Simulation summary

[r²SCAN] Cs₂RbK₃At₆ (Cm, no. 8): electron effective mass = 0.29 mₑ
[HSE03] omega-phase niobium: atomic volume = 18.2 Å³/atom [lab value: Nb (Im-3m): volume = 18.56 Å³/atom (diffraction)]
[r²SCAN+D3(BJ)] Al₂PTaO₈ (Cmmm, no. 65): m_h* (harmonic average over directions) = 1.841 mₑ
[r²SCAN+rVV10] Zr₄RuPd (P4/mmm, no. 123): formation enthalpy = -0.47 eV/atom
[BEEF-vdW] In₂Sc₂AlN₅ (R3m, no. 160), on the lattice of Y2Sc2AlN5: calculated band gap = 1.09 eV
[PBEsol+D3(BJ)] InAl₃N₃P (P3m1, no. 156) (remark: doubtful: it includes the strain energy of another functional's geometry): formation enthalpy = -0.67 eV/atom
[B1WC] Ca₃PI₃ (Pmm2, no. 25): calculated band gap = 2.99 eV
[r²SCAN] Mg₂Zn₂S₃Te (Amm2, no. 38), -3.6% uniaxial strain along [010], other dimensions held: E(ε) − E(0) = 10.10 meV atom⁻¹, uniaxial tensile stress (negative in compression) = -3.934 GPa
[HSE] ScBiS (P4/nmm, no. 129) (remark: without LO-TO splitting): ω_max(Γ) = 318 cm-1
[r²SCAN] GaAlIn2As2PSb (Pm): average nearest-neighbor distance around Al (CN = 4) = 2.520 Å, average nearest-neighbor distance around In (CN = 4) = 2.652 Å
[r²SCAN+SOC] Ta₂NbIr (Fm3̄m, no. 225): DOS near E_F (about ±0.2 eV) = 0.308 states/eV per atom, Fermi-surface average of v_F = 3.210 10⁵ m/s
[GGA-PBEsol] Hg2ZnSe3 (P3m1), at 2 GPa: min. optical phonon freq. at Γ (imag. as negative) = 17.29 cm-1
[rev-vdW-DF2] ZrMoS₂Te₂ (P3m1, no. 156): atomic volume = 24.3 Å³/atom
[PET-MAD-S 1.6 (machine-learned potential)] MgHfRuPt (F-43m): arithmetic mean of the Voigt and Reuss shear moduli = 62.31 GPa, modulus of elasticity (Hill average) = 165.1 GPa, elastic modulus C11 = 211.8 GPa, elastic modulus C12 = 130.0 GPa, elastic modulus C44 = 82.59 GPa, isotropic Poisson ratio (VRH) = 0.325
[MACE-MPA-0 (machine-learned potential)] Sr₄ZnMg (P4/mmm, no. 123): arithmetic mean of the Voigt and Reuss shear moduli = 11.72 GPa, modulus of elasticity (Hill average) = 28.95 GPa, elastic modulus C11 = 36.35 GPa, elastic modulus C12 = 6.58 GPa, elastic modulus C13 = 12.88 GPa, elastic modulus C33 = 26.59 GPa
[HSE] Ba₂LuPdO₆ (Fm3̄m, no. 225): DOS near E_F (about ±0.2 eV) = 0.869 states/eV per atom